Simulation summary

[r2SCAN+rVV10] Sn3(PO4)F3 (No. 146): volume = 16.6 Å³ per atom; vs expt.: volume 17.34 Å³/atom (diffraction)
[r2SCAN meta-GGA] ZrNb2ON4 (No. 63): computed least direct gap = 1.96 eV
[r2SCAN meta-GGA] GaPO4 (Cc): computed least direct gap = 5.58 eV; vs expt.: GaPO4 (P3121): band gap 7.1 eV
[r2SCAN+rVV10] BaMgBiAs (Imm2): density = 6.12 g/cm³, cohesive energy = 3.42 eV/atom, states at Fermi level = 0.03 per eV per atom
[the Bethe-Salpeter equation (on r2SCAN's bands)] RbBaTeCl (No. 160): binding energy of the lowest singlet exciton by the Bethe-Salpeter equation = 0.469 eV, height of the first bright exciton above the lowest singlet = 2 meV, total oscillator strength of the first bright exciton = 0.11 per nm³, best-polarised oscillator strength of the first bright exciton = 0.2 per nm³, height of the lowest singlet exciton above the lowest triplet = 40.2 meV
[r2SCAN+rVV10] silver hexafluorophosphate (No. 148): volume = 12.2 Å³ per atom
[r2SCAN+rVV10] HgNiS2 (P21/c): static dielectric constant = 17.0
[r2SCAN meta-GGA] PdAu2Al6 (No. 71): computed band gap = 0.00 eV
[r2SCAN+D4] CuHgSCl (No. 51): holes' least distance to the next band, among the states near their edge = 0.00 eV, hole mass in the lightest direction = 0.42 mₑ, hole mass in the heaviest direction = 16.67 mₑ, holes' distance to the next band at their edge = 0.05 eV, ratio of the heaviest to the lightest electron mass within the layers = 2.1, electron mass in the lightest direction within the layers = 0.31 mₑ
[r2SCAN+U] lithium tetrafluoronickelate(II) (No. 139): largest atomic moment = 1.73 μB, magnetisation = 0.00 T, lead of parallel spins over the best other order = -53 meV per magnetic atom
[G0W0 with spin-orbit coupling] Ag2TeI6 (No. 162): computed band gap = 1.71 eV
[Boltzmann equation in PET-MAD, on a structure that the potential relaxed and DFT didn't] sodium cuprate(III) (No. 12), temperature: 300: mean lattice thermal conductivity at 300 K by the Boltzmann equation in a learned potential = 16.78 W/(m K), lattice thermal conductivity in its best direction at 300 K by the Boltzmann equation in a learned potential = 34.90 W/(m K), lattice thermal conductivity in its worst direction at 300 K by the Boltzmann equation in a learned potential = 5.75 W/(m K), ratio of the best direction's lattice thermal conductivity to the worst's at 300 K by the Boltzmann equation in a learned potential = 6.07, mean lattice thermal conductivity with one isotope of each element at 300 K by the Boltzmann equation in a learned potential = 16.91 W/(m K), mean width of the phonons, as a share of their frequency, at 300 K by the Boltzmann equation in a learned potential = 2.1 %
[HSE06 hybrid DFT] Ag2Te3 (Fdd2): computed band gap = 0.29 eV
[r2SCAN meta-GGA] PbHgP2Se6 (No. 2): density = 5.66 g/cm³, energy above competing phases = 6 meV/atom, cohesive energy = 2.82 eV/atom
[the Bethe-Salpeter equation (on r2SCAN's bands)] Hg3SiS2F6 (P-3m1): height of the lowest singlet exciton above the lowest triplet = 308.5 meV, binding energy of the lowest singlet exciton by the Bethe-Salpeter equation = 0.575 eV
[HSE06 hybrid DFT] YScBrCl2 (No. 12): computed least direct gap = 1.29 eV